Task: estimate the DFT (PBEsol) result for a (11-20) slab of 2H-AlP (7.7 Å thick).
Answer: calculated bandgap 1.80 eV
Measurements on bulk AlP (F-43m) find a band gap of 2.45 eV (300 K).

Q: What does DFT (PBEsol) give for MnCoPd₆ (P4/mmm, #123)?
A: The calculated bandgap is 0.00 eV.

Task: estimate the HSEsol result for a two-dimensional crystal of Janus SnSSe (thickness 1 layer).
Answer: calculated bandgap 1.60 eV
In experiments on SnSSe (alloy, P-3m1), the band gap is 1.59 eV (nanostructure, diffuse reflectance).

Q: What does DFT (PBE) give for YInN₂ (I4₁/amd, #141)?
A: The calculated bandgap is 1.13 eV.

Q: What does HSE06@PBE give for a (110) slab of InP (6.2 Å thick)?
A: The calculated bandgap is 1.14 eV.
In experiments on bulk InP (F-43m), the band gap is 1.34 eV (298 K).

Task: estimate the r2SCAN meta-GGA result for a (0001) slab of TaGe₂ (P6₂22, #180) (4.5 Å thick).
Answer: calculated bandgap 0.00 eV
Experimentally, bulk TaGe2 (C40, P6222) has a band gap of 0 eV (a metal, no gap).

Q: What does r2SCAN meta-GGA give for the (010) surface of AgTlSe (Pnma) (11.5 Å film)?
A: The calculated bandgap is 1.37 eV.

Q: What does DFT (PBEsol) give for ordered In₀.₈Ga₀.₂As₀.₂P₀.₂Sb₀.₆ (Cm, #8)?
A: The calculated bandgap is 0.00 eV.

Q: What does HSE06@PBE give for ordered Mg₀.₂₅Cd₀.₂₅Zn₀.₅O (Amm2, #38)?
A: The calculated bandgap is 2.23 eV.

Task: estimate the PW91 result for double perovskite La₂CoRuO₆.
Answer: calculated bandgap 0.00 eV

Q: What does DFT-LDA give for Cd2HfZrO6 (R3)?
A: The calculated bandgap is 2.45 eV.

Q: What does DFT-LDA give for a (001) slab of IrPd₂NiGe₂ (P-4m2, #115) (19.3 Å thick)?
A: The calculated bandgap is 0.00 eV.

Q: What does HSE06@PBE give for the (100) surface of GaAlS3 (C2/m) (7.6 Å film)?
A: The calculated bandgap is 2.32 eV.

Q: What does HSE06@PBE give for Ba₂CdAs₂ (Cmc2₁, #36)?
A: The calculated bandgap is 1.06 eV.

Q: What does HSE06@PBE give for a two-dimensional crystal of ordered In₀.₅Ga₀.₅S (R3m, #160) (2 monolayers)?
A: The calculated bandgap is 2.25 eV.

Q: What does HSE06@PBE give for KBiO₃ (R-3c, #167)?
A: The calculated bandgap is 0.46 eV.
Experimentally, KBiO3 (phase not stated) has a band gap of 2.04 eV.